First-principles data

According to PBE+U, Ba3NiO4F [I4/mcm] has a V/N of 17 A^3/atom.
In experiments on LaNbO4 (C2/c), the volume is 13.85 Å³/atom (diffraction). According to MS2, LaNbO4 [P-4m2] has a V/N of 13 A^3/atom.
At the PBEsol level, trigonal MgO₂Zn [P3m1] (under biaxial strain of +0.5% in the (0001) plane) shows a lowest ω_opt(Γ) (< 0 if imaginary) of 131.7 cm⁻¹ and an average ε_∞ of 3.815.
According to PBEsol, monoclinic CdS₃Se₃Zn₅ [Cm] (under biaxial strain of -0.5% in the (001) plane) has a lattice parameter along the a axis of 14.55 Å, a unit-cell parameter b of 3.911 Å, a length of lattice vector c of 9.454 Å, a calculated density of 4.952 g/cc, an average nearest-neighbor distance ⟨d_NN⟩ of 2.364 Å and a shortest bond length from Zn to its first coordination sphere of 2.308 Å.
At the PBE level, ZrHfO4 [P2/c] (on the lattice of ZrTiO4) shows an average nearest-neighbor distance ⟨d_NN⟩ of 2.007 Å and an average distance from the Hf site to its 6 nearest neighbors of 2.039 Å.
According to PBEsol, trigonal GaN₃Sc₂ [P-3m1] has a single-crystal elastic constant C33 of 431.5 GPa and a single-crystal elastic constant C44 of 99.10 GPa.
At the PBE level, triclinic AgBiO₁₂V₄ [P-1] (under uniaxial strain of +3% in the [010] direction, other dimensions fixed) shows a strain energy per atom of 5.661 meV per atom and an axial stress under uniaxial loading (tensile positive) of 4.223 GPa.
According to optB88-vdW, cubic GaO₃Sc [Pm-3m] has a bulk modulus B_0 of 192 GPa.
At the rev-vdW-DF2 level, V2STe3 [P-3m1] (on the lattice of Mo2STe3) shows a DOS within ~0.4 eV of E_F of 0.691 states/eV per atom, a spin polarization ratio near the Fermi energy of -14.23 % and a highest spin magnetic moment among all atomic sites of 0.769 Bohr magnetons.
At the r2SCAN+D3(BJ) level, HAlO2 [Pnnm] shows a computed band gap of 7.0 eV.
According to PET-OMAD-S (machine-learned potential), rhombohedral Al₂C₃Hf₅ [R-3m] (under biaxial strain of +1.5% in the (0001) plane) has a V/N of 16 A^3/atom.
At the PBEsol level, orthorhombic Al₂AsIn₄P₅ [Pmm2] shows a calculated density of 4.281 g/cc, an average nearest-neighbor distance ⟨d_NN⟩ of 2.471 Å, a lattice parameter along the a axis of 4.077 Å, a unit-cell parameter b of 4.085 Å, a length of lattice vector c of 17.31 Å and an average distance from the In site to its 4 nearest neighbors of 2.544 Å.